DFT results

compound & symmetry & case & experiment & theory & volume [Å³ per atom] \\
\hline
tr3-CaSi$_2$ & - & under an applied pressure of 4 GPa & CaSi2 (P-3m1) at ambient pressure: volume 22.25 Å³/atom (diffraction) & r²SCAN & 21 \\
L12 ZrIr3 & Pm-3m & - & volume 15.33 Å³/atom (diffraction) & optB88-vdW & 16 \\
PtCuAl & Imm2 & - & - & PBEsol & 13 \\
L12 HfIr$_3$ & - & - & volume 15.13 Å³/atom (diffraction) & r²SCAN & 15 \\
Li$_2$CaGeO$_4$ & I$\bar{4}$2m & under biaxial strain of +4.5% in the (001) plane & unstrained Li2CaGeO4 (I-42m): volume 10.89 Å³/atom (diffraction) & PBEsol & 11 \\
AlB2-type YB$_2$ & - & - & volume 12.12 Å³/atom (diffraction) & PBEsol & 12 \\
rock-salt ZrN & Fm$\bar{3}$m & - & volume 11.99 Å³/atom (diffraction) & r²SCAN & 12 \\
cubic BaF$_2$ & Fm$\bar{3}$m & under an applied pressure of 8 GPa & BaF2 (Fm-3m) at ambient pressure: volume 19.86 Å³/atom (diffraction) & PBEsol & 17 \\
TiNb$_2$N$_3$ & P$\bar{6}$m2 & - & - & PBE & 11 \\
MgZn$_2$O$_3$ & P3m1 & uniaxial strain ε = +0.5% along [0001] & - & SevenNet-0 (machine-learned potential) & 12 \\
Be2TeSe & P-4m2 & - & - & PET-OMAD-S+D3(BJ) (machine-learned potential) & 19 \\
hexagonal close-packed Tc & - & - & volume 14.30 Å³/atom (diffraction) & PBEsol & 14 \\
CSi$_7$ & P3m1 & - & - & PET-OMAD-S (machine-learned potential) & 17 \\
rock-salt RbI & Fm-3m & - & volume 49.47 Å³/atom (diffraction) & PET-OMAD-S (machine-learned potential) & 49 \\
L12 TiZn$_3$ & Pm$\bar{3}$m & - & volume 15.20 Å³/atom (diffraction) & PET-OMat-S (machine-learned potential) & 15 \\
NaCl-type CdSe & - & - & CdSe (P63mc): volume 28.05 Å³/atom (diffraction) & r²SCAN & 23 \\
gamma-VH2 & Fm-3m & - & volume 6.49 Å³/atom (diffraction) & PBEsol & 6 \\
MgZnO$_2$ & R3m & - & - & PBEsol & 12 \\
wurtzite AlN & P6$_3$mc & under biaxial strain of -0.75% in the (0001) plane & unstrained AlN (P63mc): volume 10.43 Å³/atom (diffraction) & MEAM (force field) & 10 \\
zinc-blende AlP & F$\bar{4}$3m & uniaxial strain ε = -2% along [001] & - & PBEsol & 20 \\
BeZnS2 & P-4m2 & -1.2% uniaxial strain along [001] & - & PBE & 17 \\
Pt2Si & I4/mmm & - & volume 15.49 Å³/atom (diffraction) & PBEsol & 15 \\
AuPd2In & P-3m1 & - & - & AM05 & 17 \\
zinc-blende GaN & - & - & GaN (P63mc): volume 11.52 Å³/atom (diffraction) & PBEsol & 11 \\
SrWSe4 & I41/a & - & - & PET-OMAD-S (machine-learned potential) & 29 \\
hexagonal CdTe & - & under an applied pressure of 6 GPa & CdTe (F-43m) at ambient pressure: volume 34.01 Å³/atom (diffraction) & Stillinger-Weber (force field) & 29 \\
YCd & Pm-3m & - & volume 25.72 Å³/atom (diffraction) & PBEsol & 25 \\
Ru$_3$Al & Pm$\bar{3}$n & - & - & r²SCAN & 14 \\
rock-salt LaTe & Fm-3m & -4.5% biaxial strain in the (111) plane & unstrained LaTe (Fm-3m): volume 33.32 Å³/atom (diffraction) & r²SCAN & 33 \\
TaW3 & Cmmm & - & - & rev-vdW-DF2 & 16 \\
B2 CoAl & Pm$\bar{3}$m & under biaxial strain of -0.8% in the (001) plane & - & EAM (force field) & 13 \\
CaPb$_3$S$_4$ & Pm$\bar{3}$m & - & - & PET-OMAD-S (machine-learned potential) & 25 \\